Crystal & Symmetry & System & Theory & Remark & Result & lab value \\
\hline
CaZn4Al2 & I4/mmm & - & r2SCAN & - & lattice constant a 6.774 Å; lattice constant c 5.192 Å & - \\
MgCd3Hg4Te8 & Pm & - & r2SCAN & - & lattice constant a 8.000 Å; lattice constant b 4.636 Å; lattice constant c 15.20 Å & - \\
orthorhombic CuTa2O6 (copper(II) tantalate) & Immm & Ta-site W, 1 in 8 & r2SCAN & - & lattice constant a 7.460 Å; lattice constant b 7.537 Å; lattice constant c 7.551 Å; mean distance from the doped site to its 6 nearest neighbours 1.927 Å; change in volume per atom -0.211 % & - \\
Mg3Ga & R-3m & - & r2SCAN & - & lattice constant a 6.105 Å; lattice constant c 29.80 Å & - \\
tetragonal PtNiCu2 & I4/mmm & Ni-site Fe, 1 in 8 & r2SCAN & doubtful & lattice constant a 3.661 Å; lattice constant c 7.357 Å & - \\
orthorhombic In2S3 (diindium trisulfide) & Imm2 & - & HSE06 & - & lattice constant a 3.976 Å; lattice constant b 12.12 Å; lattice constant c 5.666 Å; density 3.963 g/cm³; mean distance to the nearest neighbour 2.438 Å; shortest distance between two atoms 2.391 Å & In2S3 (β, I41/amd): density = 4.613 g/cm³ (single crystal) \\
orthorhombic Ag5In2Sn & Pmmm & In-site Zn, 25% Zn & r2SCAN & - & lattice constant a 4.250 Å; lattice constant b 4.248 Å; lattice constant c 8.454 Å; mean distance from the doped site to its 12 nearest neighbours 2.951 Å; change in volume per atom -2.973 % & - \\
tetragonal Sr2Ir3PtGa4 & P-4m2 & Ga-site Li (site 1 of 3), 1 in 16 & r2SCAN & - & lattice constant a 4.288 Å; lattice constant c 10.36 Å; mean distance from the doped site to its 4 nearest neighbours 2.603 Å; change in volume per atom -0.239 % & - \\
Ti3AlC & Cmcm & - & r2SCAN & - & lattice constant a 3.110 Å; lattice constant b 10.82 Å; lattice constant c 8.526 Å & - \\
V2Ir9Zn & P4/mmm & - & r2SCAN & - & lattice constant a 3.819 Å; lattice constant c 11.45 Å & - \\
cubic Y2Sc6O & Fm-3m & - & r2SCAN & - & lattice constant a 9.477 Å & - \\
monoclinic La3NTeSe & P21/m & - & r2SCAN & - & lattice constant a 9.221 Å; lattice constant b 4.247 Å; lattice constant c 9.612 Å; density 5.702 g/cm³; mean distance to the nearest neighbour 2.685 Å; β of the conventional cell 99.61 ° & - \\
cubic Co21Ga2B6 & Fm-3m & B-site C, 1 in 6 & r2SCAN & - & lattice constant a 10.39 Å; mean distance from the doped site to its 8 nearest neighbours 2.038 Å; change in volume per atom -0.175 % & - \\
tetragonal Mo2C (molybdenum hemicarbide) & I4/mcm & - & r2SCAN & - & lattice constant a 5.248 Å; lattice constant c 5.105 Å; density 9.634 g/cm³; mean distance to the nearest neighbour 2.315 Å; mean distance from C to its 10 nearest neighbours 2.363 Å & Mo2C (hexagonal close-packed L'3, P63/mmc): density = 9.18 g/cm³ (293 K, experimental) \\
cubic Sr2RuH6 & Fm-3m & - & HSE06 & - & lattice constant a 7.582 Å; density 4.304 g/cm³; mean distance to the nearest neighbour 1.932 Å; mean distance from Sr to its 12 nearest neighbours 2.686 Å & a = 7.6 Å (diffraction), density = 4.25 g/cm³ (fluorite-type metal lattice) \\
monoclinic ordered AgTe0.5S1.5 & Cc & - & HSE06 & - & lattice constant a 6.856 Å; lattice constant b 11.66 Å; lattice constant c 8.013 Å; density 4.991 g/cm³; mean distance to the nearest neighbour 2.423 Å; β of the conventional cell 114.0 ° & a = 6.783, b = 11.567, c = 7.693 Å (single crystal, 300 K, single-crystal X-ray diffraction, on the paper's own axes) \\